PdPt2Ni2 (Imm2) by PET-OMat-S (machine-learned potential) (remark: without LO-TO splitting) -> ω_max(Γ) 221 cm⁻¹
GeTiO4 (Pmmm), using the GeSiO4 cell parameters by HSE06 -> theoretical direct gap Eg,dir 3.559 eV
HfZr2Nb2N5 (R3m), -1.6% (0001) biaxial strain by r²SCAN -> volume 11.2 Å3/atom
Y2CdSe4 (P3m1), under 1.5 GPa pressure by SevenNet-0 (machine-learned potential) -> volume 33.3 Å3/atom
MoZrCN (P4/mmm), using the HfZrCN cell parameters by PBEsol -> stiffness matrix element C13 90.31 GPa, stiffness matrix element C33 441.9 GPa, stiffness matrix element C44 115.7 GPa, Poisson's ratio (Voigt–Reuss–Hill average) 0.224, vL (polycrystal) 7.237 km/s, polycrystalline transverse sound velocity 4.314 km/s
Ni5AuSn2 (Amm2) by PBE (remark: doubtful: it includes the strain energy of another functional's geometry) -> formation enthalpy -0.08 eV atom⁻¹
La2ScAlO6 (P4/mmm) by PBE -> hole effective mass mh* harmonically averaged over directions 0.764 m0
Ga2BP3 (Imm2), -1.5% (001) biaxial strain by PBEsol -> lowest optical phonon frequency at Γ (imaginary shown as negative) 99.40 cm⁻¹
NbAsP (Cm), under uniaxial strain of -2.25% in the [010] direction by PBEsol -> theoretical band-gap energy 0.00 eV
MgZnO2 (P3m1) by GW (G0W0 from PBE) -> theoretical band-gap energy 3.37 eV [measured: MgZnO2 (alloy, P63mc): band gap 4.5 eV (film)]
Pb3Hf2O7 (I4/mmm) by LAK (remark: doubtful: it includes the strain energy of another functional's geometry) -> formation enthalpy -2.62 eV atom⁻¹
PbGe7 (P3m1), under uniaxial strain of +3.6% in the [1-100] direction by PBE -> volume 26.6 Å3/atom